Calculated properties

Task: estimate the rSCAN result for rock salt LaS (remark: doubtful: it includes the strain energy of another functional's geometry).
Answer: formation energy per atom -2.44 eV per atom
Measurements on it find a formation enthalpy of -455 kJ/mol, or -2.36 eV/atom (298 K, thermochemical tables).

Q: What does DFT (r2SCAN) give for Pt2S2SeTe [Pm] (remark: doubtful: it includes the strain energy of another functional's geometry)?
A: The formation energy per atom is -0.38 eV per atom.

Task: estimate the RPBE+D3 result for ilmenite-type MgSiO3 (remark: doubtful: it includes the strain energy of another functional's geometry).
Answer: formation energy per atom -2.63 eV per atom
In experiments on MgSiO3 (R-3), the formation enthalpy is -1490 kJ/mol, or -3.0875 eV/atom (ilmenite, 298 K).

Q: What does DFT (r2SCAN) give for In2Ga3AlAs6 [Cm]?
A: The formation energy per atom is -0.44 eV per atom.

Task: estimate the PET-OMat-S (machine-learned potential) result for ordered FeTe0.75S1.25 [R3].
Answer: formation energy per atom -0.28 eV per atom

Task: estimate the DFT (PBE) result for Zn2SeTe [P3m1].
Answer: formation energy per atom -0.55 eV per atom

Q: What does revPBE give for CoPdNi [P3m1] (remark: doubtful: it includes the strain energy of another functional's geometry)?
A: The formation energy per atom is 0.10 eV per atom.

Task: estimate the DFT (LDA) result for ordered W0.5Mo0.5N [P-3m1] (remark: doubtful: it includes the strain energy of another functional's geometry).
Answer: formation energy per atom -0.95 eV per atom